First-principles data

[vdW-DF2] Pt₅SSe₈Te in No. 156 (remark: doubtful: it includes the strain energy of another functional's geometry): enthalpy of formation = -0.13 eV atom⁻¹
[hybrid DFT (HSE06)] Sc2CoAs in Amm2: enthalpy of formation = -0.79 eV atom⁻¹
[DFT-PBEsol] LiBa₂O₂F in No. 166: enthalpy of formation = -2.65 eV atom⁻¹
[mBEEF] CuPd in No. 166 (remark: doubtful: it includes the strain energy of another functional's geometry): enthalpy of formation = -0.10 eV atom⁻¹; vs measured: CuPd (Pm-3m): formation enthalpy -25.3 kJ/mol, or -0.131 eV/atom
[hybrid DFT (HSE06)] Ti2Cu2GeSiSb2 in P-4m2: enthalpy of formation = -0.33 eV atom⁻¹
[DFT (r2SCAN)] YCuSn2S4 in P2/m: enthalpy of formation = -0.86 eV atom⁻¹
[DFT-PBEsol] Sn₂Hg₂S₃Te in No. 99: enthalpy of formation = -0.24 eV atom⁻¹
[DFT (r2SCAN)] YbH₄N₂ in No. 141: enthalpy of formation = -0.78 eV atom⁻¹
[r2SCAN+D3(BJ)] C16H12N8Te2 in P-1: enthalpy of formation = 0.13 eV atom⁻¹
[DFT (r2SCAN)] SnAl₂Rh₂ in No. 164: enthalpy of formation = -0.68 eV atom⁻¹
[DFT (r2SCAN)] Bi₂BaO₄ in No. 227: enthalpy of formation = -1.68 eV atom⁻¹
[DFT (r2SCAN)] PtPdTm₂Sb₂ in No. 115: enthalpy of formation = -1.20 eV atom⁻¹
[r2SCAN+D3(BJ)] Mo₄S₅Se₂Te in No. 156: enthalpy of formation = -0.85 eV atom⁻¹
[RPA@r2SCAN] Mg2VO3 in P-3m1 (remark: doubtful: a missing or small moment may come from starting with too little spin, or none): enthalpy of formation = -2.62 eV atom⁻¹
[DFT-PBEsol] Pt₃Co₄ in No. 44: enthalpy of formation = -0.03 eV atom⁻¹
[DFT (r2SCAN)] ZrLa₂CaO₆ in No. 146: enthalpy of formation = -3.69 eV atom⁻¹
[vdW-DF-C09] Bi₂LaCu₂Ag in No. 164: enthalpy of formation = -0.19 eV atom⁻¹
[TM] CdAg₂SiSe₂Te₂ in No. 6 (remark: doubtful: it includes the strain energy of another functional's geometry): enthalpy of formation = -0.14 eV atom⁻¹
[DFT-PBEsol] ZrNiGe4 in P4/mmm: enthalpy of formation = -0.31 eV atom⁻¹
[WC] FeCoGa in I4mm: enthalpy of formation = -0.14 eV atom⁻¹
[DFT (r2SCAN)] Al₁₂W₂NbTi in No. 47: enthalpy of formation = -0.32 eV atom⁻¹
[hybrid DFT (HSE06)] Au₂YbLiP₂ in No. 164: enthalpy of formation = -0.64 eV atom⁻¹
[SOGGA] MgZr₄ in No. 12: enthalpy of formation = 0.06 eV atom⁻¹
[DFT (r2SCAN)] BaSrCa2Zn4Si4 in C2/m: enthalpy of formation = -0.50 eV atom⁻¹